Simulation summary

DFT-LDA run on cubic Cd₃ZnO₄ (#221) (remark: doubtful) finished: density of states within about 0.2 eV of the Fermi energy = 0.049 states/eV per atom
vdW-DF-cx run on tetragonal Cu₂TlSe₂ (#139), keeping the Ag₂TlSe₂ lattice finished: density of states within about 0.2 eV of the Fermi energy = 0.698 states/eV per atom
DFT-LDA run on orthorhombic WMoSiN (#25), ε = +3% along [010], all other strain components zero finished: density of states within about 0.2 eV of the Fermi energy = 0.413 states/eV per atom, ⟨vF⟩ = 3.777 10⁵ m/s
DFT (PBEsol) run on orthorhombic Fe₄Ni (#69), ε_biax = +1% in the (001) plane finished: density of states within about 0.2 eV of the Fermi energy = 1.091 states/eV per atom, spin polarization near the Fermi level = 9.01 %, maximum local spin moment = 2.372 Bohr magnetons, energy difference ΔE with respect to the unstrained lattice = 2.159 meV per atom, ⟨σ∥⟩ (tension positive) = 3.270 GPa
r2SCAN+rVV10 run on cubic AuCu₂Ti (#216) finished: density of states within about 0.2 eV of the Fermi energy = 0.793 states/eV per atom, ⟨vF⟩ = 3.377 10⁵ m/s
DFT (PBEsol) run on monoclinic Ta₅NbC₃ (#8), ε_biax = -1% in the (100) plane finished: density of states within about 0.2 eV of the Fermi energy = 0.250 states/eV per atom, energy difference ΔE with respect to the unstrained lattice = 4.435 meV per atom, ⟨σ∥⟩ (tension positive) = -5.316 GPa
DFT (PBEsol) run on CuHfTiAs3 (Pmm2) finished: density of states within about 0.2 eV of the Fermi energy = 0.472 states/eV per atom
DFT (PBEsol) run on tetragonal Cu₂InSb (#123) (remark: doubtful) finished: density of states within about 0.2 eV of the Fermi energy = 0.371 states/eV per atom
DFT-LDA run on TiCu (R-3m) finished: density of states within about 0.2 eV of the Fermi energy = 1.114 states/eV per atom
DFT (PBEsol) run on Ni6BSi2 (P-62m), +1.6% biaxial strain in the (10-10) plane finished: density of states within about 0.2 eV of the Fermi energy = 0.444 states/eV per atom, energy difference ΔE with respect to the unstrained lattice = 4.415 meV per atom, ⟨σ∥⟩ (tension positive) = 4.597 GPa
DFT (PBE) run on tetragonal KNaTa₂S₆ (#123) (remark: doubtful) finished: density of states within about 0.2 eV of the Fermi energy = 0.306 states/eV per atom
DFT-LDA run on cubic perovskite SrRuO₃ (remark: doubtful) finished: density of states within about 0.2 eV of the Fermi energy = 0.775 states/eV per atom, maximum local spin moment = 0.629 Bohr magnetons; vs expt.: SrRuO3 (Pnma): ordered moment 1.4 μB (for Ru, neutron powder diffraction)
DFT (PBE) run on orthorhombic WVGe₂ (#25) finished: density of states within about 0.2 eV of the Fermi energy = 0.743 states/eV per atom, ⟨vF⟩ = 3.516 10⁵ m/s
LAK run on tetragonal LiHg₆Cd (#123) finished: density of states within about 0.2 eV of the Fermi energy = 0.290 states/eV per atom
optB86b-vdW run on orthorhombic Si₂CSn (#25), under 12 GPa finished: density of states within about 0.2 eV of the Fermi energy = 0.236 states/eV per atom, ⟨vF⟩ = 8.680 10⁵ m/s
DFT-LDA run on ScVMo2 (P2/m), +3% biaxial strain in the (010) plane finished: density of states within about 0.2 eV of the Fermi energy = 1.008 states/eV per atom, ⟨vF⟩ = 3.738 10⁵ m/s